According to DFT (r2SCAN), Y3CoO6 (space group Cmc21) has a shear modulus G of 60 GPa and a Young's modulus of elasticity of 158 GPa. According to hybrid DFT (HSE06), Zn2GaCr3Se8 (space group R-3m) has a formation energy of -0.8 eV per atom. At the DFT (r2SCAN) level, Hg3In2Te6 (space group C2) shows a calculated density of 6.75 g/cm^3, an energy relative to competing phases of 4 meV/atom and a cohesive energy of 2.13 eV per atom. At the the RPA on formation and cohesion (on r2SCAN's orbitals) level, Cu4GaSn (space group Cmcm) shows a RPA atomization energy per atom of 3.27 eV per atom. At the DFT (r2SCAN) level, bct triiron boride shows a shear modulus G of 95 GPa and a Young's modulus of elasticity of 246 GPa. As measured, Fe3B (amorphous) has a Young's modulus of 175.5 GPa (293 K). At the hybrid DFT (HSE06) level, Pd2S3 (space group Pmmn) shows a computed min. direct gap of 0.87 eV and a computed Eg^SOC of 0.76 eV. At the diffusion Monte Carlo on cohesion (with LDA's fixed nodes, against r2SCAN+rVV10) level, BSe2 (space group P21/c) shows a DMC correction to the cohesive energy of -0.12 eV per atom. At the hybrid DFT (HSE06) level, Rb2TeSe4 (space group C2/m) shows a computed bandgap of 1.7 eV. According to r2SCAN+rVV10, CaZnF4 (space group I41/a) has a V/N of 12 Å^3/atom. As measured, CaZnF4 (I41/a) has a volume of 13.00 Å³/atom (diffraction). At the AMSET (on r2SCAN's bands) level, MgGa2GeN4 (space group Pmn2_1) (light: 520, lifetime: 1, gap: HSE06, bands: semilocal) shows an electron mobility μn in the solar cell of 977.7 cm² V⁻¹ s⁻¹ and a μh in the photovoltaic cell of 54.0 cm² V⁻¹ s⁻¹. At the DFT (r2SCAN) level, HfZr3Se6 (space group C2/m) shows a shear modulus G of 42 GPa and a Young's modulus of elasticity of 106 GPa. At the r2SCAN+DMFT at 600 K, paramagnetic level, orthorhombic SrTcO3 shows a DMFT local moment μ_loc (instantaneous) of 2.761 μ_B and a long-time local moment from DMFT of 2.51 μ_B.